Calculated properties

Cu2O in Pn-3m / HSE06 / volume: 13 Å³ per atom [measured: volume = 12.96 Å³/atom (diffraction)]
Hf2NbSe2Te4 in P3m1, No. 156, +1% uniaxial deformation along [11-20] / LDA / volume: 25 Å³ per atom
LaCoP in I41md, No. 109, (001) plane strained biaxially by -0.8% / r²SCAN / volume: 19 Å³ per atom
Al3PAs2 in P3m1, No. 156 / r²SCAN / volume: 22 Å³ per atom
AgAsSe in P-3m1, No. 164 / r2SCAN+D3(BJ) / volume: 25 Å³ per atom
tetragonal Bi2Pd / r2SCAN-L / volume: 25 Å³ per atom [measured: volume = 24.46 Å³/atom (diffraction)]
Li2InGaO4 in I-4, No. 82, at 12 gigapascals / PBEsol / volume: 10 Å³ per atom
ZrCl4 in I-42m / rVV10 / volume: 30 Å³ per atom [measured: ZrCl4 (P2/c): volume = 27.82 Å³/atom (diffraction)]
BaPb3S4 in Cmmm, +0.8% uniaxial strain along [010] / PET-MAD-S 1.6 (machine-learned potential) / volume: 29 Å³ per atom
Cs2TiSe3 in Cmcm, -1% biaxial strain in the (010) plane / r²SCAN / volume: 35 Å³ per atom
CuHg2AlS4 in I-42m, No. 121 / PBEsol+D3(BJ) / volume: 21 Å³ per atom
La2AlCd in Cmmm, No. 65 / PET-MAD-S 1.6 (machine-learned potential) / volume: 29 Å³ per atom
MoAgZn2 in P4/mmm / PBEsol / volume: 15 Å³ per atom
Cd3Zn3S2Te4 in P3m1, No. 156 / PET-OMAD-S (machine-learned potential) / volume: 28 Å³ per atom
smithsonite (ZnCO3) in R-3c, No. 167, (11-20) plane strained biaxially by -1% / r²SCAN / volume: 9 Å³ per atom [measured: unstrained ZnCO3 (R-3c): volume = 9.39 Å³/atom (diffraction)]
Sn2Pb2SSe2Te in Pmm2, No. 25 / HSE06 / volume: 30 Å³ per atom
InGa2AlP4 in P-42m, No. 111 / MACE-MPA-0 (machine-learned potential) / volume: 22 Å³ per atom
BaSi6N8O in Imm2, No. 44 / CHGNet 0.3.0 (machine-learned potential) / volume: 12 Å³ per atom
CaMg2AsSb in P3m1, No. 156 / PBEsol+D3 / volume: 25 Å³ per atom
NaBi2TaO6 in R3, No. 146 / PBEsol / volume: 14 Å³ per atom
Cu / TM / volume: 11 Å³ per atom [measured: volume = 11.81 Å³/atom (diffraction)]
Be2Zn3S4Se in I-4m2, No. 119 / PBEsol / volume: 18 Å³ per atom
MgHfCu4Zn2 in P4/mmm, No. 123 / GAM / volume: 15 Å³ per atom
HfZrGe2O8 in Cm, No. 8, at 20 gigapascals / HSE06 / volume: 11 Å³ per atom
Sr3Ca3Co2CuAl3 in Cm, No. 8 / SevenNet-0 (machine-learned potential) / volume: 30 Å³ per atom
Hf2CN in Pnnm, No. 58 / r2SCAN+SOC / volume: 12 Å³ per atom
PtZn2Al in P4/mmm, No. 123 / BEEF-vdW / volume: 15 Å³ per atom
ordered Mg0.75Cd0.25O in Cmmm, No. 65, at 10 gigapascals / r2SCAN+rVV10 / volume: 10 Å³ per atom
Mg2CuSn in F-43m, No. 216 / PBEsol / volume: 19 Å³ per atom
Se in R-3, No. 148 / r2SCAN+D3(BJ) / volume: 27 Å³ per atom [measured: volume = 27.51 Å³/atom (diffraction)]
V5Al in Cmmm, No. 65, at 15 gigapascals / PET-OMat-S (machine-learned potential) / volume: 13 Å³ per atom
L12 TaAl3 / HSE06 / volume: 16 Å³ per atom [measured: TaAl3 (I4/mmm): volume = 15.75 Å³/atom (293 K, diffraction)]